Simulation summary

monoclinic Eu₂Ge₂O₇ (#12) was studied in the learned potential PET-OMATPES, at its own relaxed structure and not DFT's, where its mean atomic volume of the MLFF-optimized structure equals 14.75 A^3/atom, its ML-potential energy of formation for structures optimised with the same potential equals -2.490 eV/atom and its MLIP energy above competing phases (MLIP-relaxed structures) equals 44 meV atom⁻¹.
Within the learned potential PET-OMATPES, at its own relaxed structure and not DFT's, Ni4S3 (P-3m1) is found to have a mean atomic volume of the MLFF-optimized structure of 14.62 A^3/atom, a ML-potential energy of formation for structures optimised with the same potential of -0.303 eV/atom and a MLIP energy above competing phases (MLIP-relaxed structures) of 125 meV atom⁻¹.
Within the learned potential PET-OMATPES, at its own relaxed structure and not DFT's, orthorhombic Rb₄Pu₃O₁₂ (#71) is found to have a mean atomic volume of the MLFF-optimized structure of 19.73 A^3/atom, a ML-potential energy of formation for structures optimised with the same potential of -2.442 eV/atom and a MLIP energy above competing phases (MLIP-relaxed structures) of 43 meV atom⁻¹.
Within the learned potential PET-OMATPES, at its own relaxed structure and not DFT's, tetragonal CePt₄Be₄ (#137) is found to have a mean atomic volume of the MLFF-optimized structure of 14.05 A^3/atom, a ML-potential energy of formation for structures optimised with the same potential of -0.866 eV/atom and a MLIP energy above competing phases (MLIP-relaxed structures) of 44 meV atom⁻¹.
hexagonal BaMg₂F₆ (#193) was studied in the learned potential PET-MAD, at its own relaxed structure and not DFT's, where its mean atomic volume of the MLFF-optimized structure equals 14.87 A^3/atom, its ML-potential energy of formation for structures optimised with the same potential equals -3.961 eV/atom and its MLIP energy above competing phases (MLIP-relaxed structures) equals 28 meV atom⁻¹.
Within the learned potential PET-OMATPES, at its own relaxed structure and not DFT's, triclinic ferric oxide (#2) is found to have a mean atomic volume of the MLFF-optimized structure of 10.93 A^3/atom, a ML-potential energy of formation for structures optimised with the same potential of -1.483 eV/atom and a MLIP energy above competing phases (MLIP-relaxed structures) of 33 meV atom⁻¹. Experiment gives Fe2O3 (R-3c) a volume of 10.09 Å³/atom (diffraction) and a formation enthalpy of -825.5 kJ/mol (298 K).
Within the learned potential PET-OMATPES, at its own relaxed structure and not DFT's, orthorhombic K₂NiAs₂ (#63) is found to have a mean atomic volume of the MLFF-optimized structure of 25.32 A^3/atom, a ML-potential energy of formation for structures optimised with the same potential of -0.398 eV/atom and a MLIP energy above competing phases (MLIP-relaxed structures) of 171 meV atom⁻¹. When it is measured, the volume is 26.32 Å³/atom (diffraction).
Within the learned potential PET-MAD, at its own relaxed structure and not DFT's, cubic LaAcN₃ (#199) is found to have a mean atomic volume of the MLFF-optimized structure of 15.77 A^3/atom, a ML-potential energy of formation for structures optimised with the same potential of -0.930 eV/atom and a MLIP energy above competing phases (MLIP-relaxed structures) of 266 meV atom⁻¹.
hexagonal CrAsS₃ (#173) was studied in the learned potential PET-OMATPES, at its own relaxed structure and not DFT's, where its mean atomic volume of the MLFF-optimized structure equals 20.66 A^3/atom, its ML-potential energy of formation for structures optimised with the same potential equals -0.549 eV/atom and its MLIP energy above competing phases (MLIP-relaxed structures) equals 91 meV atom⁻¹.
Within the learned potential PET-MAD, at its own relaxed structure and not DFT's, monoclinic PdBi (#14) is found to have a mean atomic volume of the MLFF-optimized structure of 21.73 A^3/atom, a ML-potential energy of formation for structures optimised with the same potential of -0.220 eV/atom and a MLIP energy above competing phases (MLIP-relaxed structures) of 83 meV atom⁻¹. When PdBi (P63/mmc) is measured, the volume is 22.04 Å³/atom (diffraction).
orthorhombic Th₆O₃N₃Te₈ (#38) was studied in the learned potential PET-MAD, at its own relaxed structure and not DFT's, where its mean atomic volume of the MLFF-optimized structure equals 24.00 A^3/atom, its ML-potential energy of formation for structures optimised with the same potential equals -2.045 eV/atom and its MLIP energy above competing phases (MLIP-relaxed structures) equals 47 meV atom⁻¹.
orthorhombic ThMgAl₂ (#63) was studied in the learned potential PET-MAD, at its own relaxed structure and not DFT's, where its mean atomic volume of the MLFF-optimized structure equals 22.83 A^3/atom, its ML-potential energy of formation for structures optimised with the same potential equals -0.244 eV/atom and its MLIP energy above competing phases (MLIP-relaxed structures) equals 100 meV atom⁻¹.